Au, (111)-oriented film, ~7 Å thick, outermost Au replaced by Ni / RPBE / work function 4.62 eV
C54 TiSi2, (100) facet, 3.6 Å thick / DFT (PBEsol) / density of states within about 0.2 eV of the Fermi energy 0.647 states/eV per atom
Ga2InAl2P5 (space group Imm2, no. 44) / DFT (PBE) / calculated band gap 1.49 eV
Mg4S2SeTe (space group P3m1), neutral Mg vacancy (next to 3 S and 1 Te), 32-atom cell / DFT (PBE) / average outward displacement of the defect's nearest neighbors -0.017 Å / max. displacement of host atoms 0.327 Å
Ta3Mo3N4 (space group P4mm), (110) surface, 4.3 Å film / DFT (PBE) / average nearest-neighbor distance ⟨dNN⟩ 2.105 Å / vertical distance between the film's topmost and bottommost nuclei 2.528 Å / min. internuclear distance 2.048 Å
Sn2CdBeP4 (space group I-4, no. 82), (100) facet, 8.5 Å thick / DFT (PBE) / conduction band minimum below the vacuum level 4.08 eV
ilmenite BiAgO3 / SevenNet-l3i5 (machine-learned potential) / E_form -0.59 eV per atom
r-BN, 2D slab, 3L / DFT (LDA) (remark: doubtful) / conduction band minimum below the vacuum level 2.06 eV; vs lab value: BN (cubic, F-43m): electron affinity = -0.3 eV
GaN / PET-OMAD-S (machine-learned potential) / atomic volume 11.4 Å3/atom; vs lab value: volume = 11.52 Å³/atom (diffraction)
CSi7 (space group Amm2, no. 38), P_{C} defect, 1 out of 4 / DFT (PBEsol) / cell parameter a 3.711 Å / lattice constant b 7.402 Å / unit cell dimension c 10.40 Å / average distance from the dopant site to its 4 nearest neighbors 2.404 Å / atomic volume change ΔΩ/Ω0 3.192 %
Li4Nb3Ti (space group R-3m, no. 166), with -1% equibiaxial strain applied parallel to (111) / DFT (r2SCAN) / density of states within about 0.4 eV of the Fermi energy 0.573 states/eV per atom
ZrSb, (001)-oriented film, ~8 Å thick, outermost Sb replaced by As / DFT (PBEsol) / average nearest-neighbor distance ⟨dNN⟩ 2.805 Å / vertical height h between the lowest and highest atoms 6.584 Å / distance from a substituted site to the nearest host atom in the film 2.719 Å
monoclinic TaTe2 (space group C2/m, no. 12), V_{Te}⁰ defect (site 1 of 3), 27-atom host supercell / DFT (PBE) / density of states within about 0.4 eV of the Fermi energy 0.430 states/eV per atom
β-Si3N4, (0001) facet, 5.9 Å thick / DFT (LDA) / conduction band minimum below the vacuum level 4.19 eV; vs lab value: Si3N4 (amorphous): electron affinity = 2.1 eV
Mo3W2Nb (space group C2/m, no. 12) / DFT (r2SCAN) / cell parameter a 10.07 Å / lattice constant b 3.176 Å / unit cell dimension c 6.364 Å / volumetric mass density 12.89 g/cc / average nearest-neighbor distance ⟨dNN⟩ 2.734 Å / interaxial angle β in the conventional cell 108.7 °
Sb4SeS5, sheet / HSE03 (remark: doubtful) / conduction band minimum below the vacuum level 4.49 eV
GeSi3 (space group R3m), neutral Si-on-Ge antisite, 28-atom cell, Si-rich / DFT (PBEsol) (remark: doubtful: it includes the strain energy of another functional's geometry) / formation energy E_f 0.06 eV
CuSr2O3 (space group Immm, no. 71) / DFT (PBE) / atomic volume 14.9 Å3/atom; vs lab value: volume = 14.54 Å³/atom (diffraction)
Zn4SSe2Te (space group Pmm2, no. 25), I_{Te} defect, 1 out of 4 / DFT (PBEsol) / calculated maximum bandgap in the neighbourhood of the Fermi energy 0.988 eV / calculated energy gap between occupied and unoccupied states 0.000 eV
wurtzite ZnSe (space group P63mc), (10-10) surface, 7.0 Å film / PET-OMAD-S (machine-learned potential) / surface energy 0.35 J/m2; vs lab value: ZnSe (F-43m): surface energy = 0.6 J/m² ((110) face, fracture energy, fracture experiments)
rock-salt SnSe, (110) facet, 12.6 Å thick / DFT (r2SCAN) / surface energy 0.17 J/m2
ScLuSi2O7 (space group C2, no. 5) / HSEsol / calculated maximum bandgap in the neighbourhood of the Fermi energy 6.627 eV / calculated energy gap between occupied and unoccupied states 6.627 eV
GeP (space group C2/m, no. 12), 2D slab, 2L / PBE+D3(BJ) / ionization energy 4.95 eV
Ni2Fe3 (space group C2/m, no. 12) / DFT (LDA) / magnetization M 1.80 Bohr magnetons per atom; vs lab value: Fe0.6Ni0.4 (alloy, Fm-3m): saturation moment per atom = 1.673 μB (5 K, SQUID magnetometry)
AgMg2 (space group I4/mmm, no. 139), (001) facet, 20.2 Å thick / SevenNet-0 (machine-learned potential) / surface energy 0.46 J/m2
Eu4SeS3 (space group Pm-3m, no. 221) / DFT (PBEsol) (remark: doubtful) / density of states within about 0.4 eV of the Fermi energy 0.928 states/eV per atom / spin polarization near the Fermi level 80.88 %
3R-MoS2 (space group R3m), sheet, 3 layers / HSE06@PBE (remark: doubtful) / ionization energy 5.55 eV; vs lab value: MoS2 (2H monolayer, P63/mmc): ionisation energy = 6.02 eV (monolayer, UPS)
Al5P2As2Sb (space group Imm2, no. 44) / hybrid DFT (HSE06) / calculated direct gap Eg,dir 1.758 eV
RbBSe3 (space group P21/c), (010) surface, 12.3 Å film / revPBE+D3(BJ) (remark: doubtful: it includes the strain energy of another functional's geometry) / surface energy 0.31 J/m2
TaTi3Si4 (space group Pmmm), Nb substituting for Ta, 1 in 4 / vdW-DF-C09 / density of states within about 0.4 eV of the Fermi energy 0.604 states/eV per atom
AlBN2 (space group Cm), (010) surface, 4.0 Å film / DFT (PBE) / conduction band minimum below the vacuum level 3.71 eV
CSi3 (space group P3m1, no. 156), (11-20) facet, 8.4 Å thick / PET-OMAD-S (machine-learned potential) / surface energy 0.78 J/m2